Calculated properties

pyrochlore Bi2O7Sn2 in Fd-3m, #227, +1% uniaxial strain parallel to [110] / HSE06 / onset of the high-absorption region (α ≥ 10/μm): 4.701 eV / reflectance at 589 nm: 15.36 % / refractive index n (λ = 589 nm): 2.289 / k at 589 nm: 0.000 / refractive index n (λ = 193 nm): 2.724 / k at 193 nm: 1.439
Ba3ScAlO6 in Cmmm / HSE06 / calculated band gap Eg: 2.84 eV
chalcopyrite CuInTe2, -2.25% uniaxial strain parallel to [001] / PET-OMat-S (machine-learned potential) / volume: 31.0 A^3/atom; vs measured: unstrained CuInTe2 (I-42d): volume 29.33 Å³/atom (diffraction)
Sc4Bi2PSe in P4/mmm / r2SCAN / C33: 172.9 GPa / C44: 35.27 GPa / Poisson's ratio (Hill): 0.243 / longitudinal sound velocity vl (polycrystalline): 4.724 km s⁻¹ / S-wave velocity of the polycrystalline material: 2.753 km s⁻¹ / Debye temperature derived from elastic moduli: 317.4 K
CdClI in P21/m, +2.4% uniaxial strain along [001] / HSE06+D3 / calculated band gap Eg: 3.33 eV
monoclinic C3H3BrN2O3 in P21/m, #11 / rVV10 (remark: without LO-TO splitting) / ω_max(Γ): 3113 cm⁻¹
Ga6TeSe2S3 in P3m1, +1.5% uniaxial strain along [1-100] / r2SCAN+D3(BJ) / volume: 24.0 A^3/atom
orthorhombic S2SnSr in Amm2, #38 / rVV10 (remark: doubtful: the gap is so narrow that the bands may be inverted) / conduction-band effective mass: 0.15 m₀
rhombohedral Cl6HgSi in R-3, #148 / PET-MAD-S 1.6 (machine-learned potential) / volume: 22.6 A^3/atom
tetragonal CaFeOsP2 in I-4m2, #119 / MACE-MPA-0 (machine-learned potential) / G_Hill: 60.89 GPa / Hill-averaged Young's modulus: 148.1 GPa / C11: 204.5 GPa / C12: 59.74 GPa / C13: 49.75 GPa / C33: 102.5 GPa
tetragonal CuIn2NaSe4 in I-42m, #121, fixed AgCuIn2Se4 cell / r2SCAN / mean nearest-neighbour (NN) spacing: 2.486 Å / mean distance between the sodium site and the 4 closest atoms: 2.710 Å
rhombohedral AsCs3CuRb2Sb in R3m, #160 / PBEsol / calculated band gap Eg: 0.90 eV